Cd2P2O7 (P-1): theory against experiment

Density: calculated: r²SCAN+rVV10 5.05 g/cm³; HSE06 hybrid DFT 4.78 g/cm³; r2SCAN meta-GGA 4.93 g/cm³ | experiment: 4.9 g/cm³; 4.886 g/cm³ (X-ray cell)
Volume: calculated: HSE06 hybrid DFT 12.59 Å³/atom; r²SCAN+rVV10 11.9 Å³/atom; r2SCAN meta-GGA 12.2 Å³/atom | experiment: 12.12 Å³/atom (292 K, diffraction)